[r2SCAN+rVV10] ordered W₀.₅Mo₀.₅TeS (Pmn2₁, orthorhombic): mean atomic volume = 21.8 A^3/atom
[r²SCAN] aluminum monoxycarbide (Pmc2₁, orthorhombic): mean atomic volume = 11.1 A^3/atom
[HSE06] Ag₂ZnSiTe₄ (I4̄2m, tetragonal): mean atomic volume = 30.2 A^3/atom
[r²SCAN] Ca₄Pb₃Ti₃Ta₅O₂₄F₃ (P1, triclinic): mean atomic volume = 13.4 A^3/atom
[GGA-PBEsol] CaZn₂Al₂Ge₂ (P3̄m1, trigonal): mean atomic volume = 20.1 A^3/atom
[r2SCAN+rVV10] BeB2Se4 (I-4): mean atomic volume = 16.9 A^3/atom
[r²SCAN] Ho₅YN₄ (P3̄m1, trigonal): mean atomic volume = 17.9 A^3/atom
[HSE06] Rb₂CdGeTe₄ (I4̄2m, tetragonal): mean atomic volume = 36.8 A^3/atom
[r²SCAN] breithauptite (nickel antimonide): mean atomic volume = 17.1 A^3/atom [experiment: volume 17.22 Å³/atom (diffraction)]
[r²SCAN] NaYPt₂ (Fm3̄m, cubic): mean atomic volume = 19.3 A^3/atom
[r²SCAN] KFe₆GeTe₂Se₆ (Imm2, orthorhombic): mean atomic volume = 24.6 A^3/atom
[r2SCANh] HgAsP (Pna2₁, orthorhombic): mean atomic volume = 25.1 A^3/atom
[r2SCAN+rVV10] LiIn₃GaP₃TeS (Imm2, orthorhombic): mean atomic volume = 24.9 A^3/atom
[r²SCAN] potassium metaantimonate (R3̄, rhombohedral): mean atomic volume = 15.4 A^3/atom [experiment: volume 15.11 Å³/atom (diffraction)]
[r²SCAN] TlBi (P2₁/m, monoclinic): mean atomic volume = 32.1 A^3/atom
[r²SCAN] Y₆Ni₂Rh (Immm, orthorhombic): mean atomic volume = 23.9 A^3/atom
[r²SCAN] Zn₂ScAlO₅ (P6₃/mmc, hexagonal): mean atomic volume = 11.0 A^3/atom
[r²SCAN] Ti₆Nb₂CN₇ (Imm2, orthorhombic): mean atomic volume = 9.9 A^3/atom
[r²SCAN] Cr₃BN (Cmcm, orthorhombic): mean atomic volume = 9.4 A^3/atom
[GGA-PBEsol] Mo₃N₄ (Pnnm, orthorhombic): mean atomic volume = 10.6 A^3/atom
[r²SCAN] BiVO4 (C2): mean atomic volume = 15.4 A^3/atom [experiment: BiVO4 (Pbcn): volume 13.51 Å³/atom (diffraction)]
[r²SCAN] Zr8Tc (C2/m): mean atomic volume = 22.2 A^3/atom
[HSE06] ordered Ba₀.₈Sr₀.₂O (Cmcm, orthorhombic): mean atomic volume = 20.4 A^3/atom
[r2SCAN+rVV10] La8Mg2P3S6 (P2/m): mean atomic volume = 24.7 A^3/atom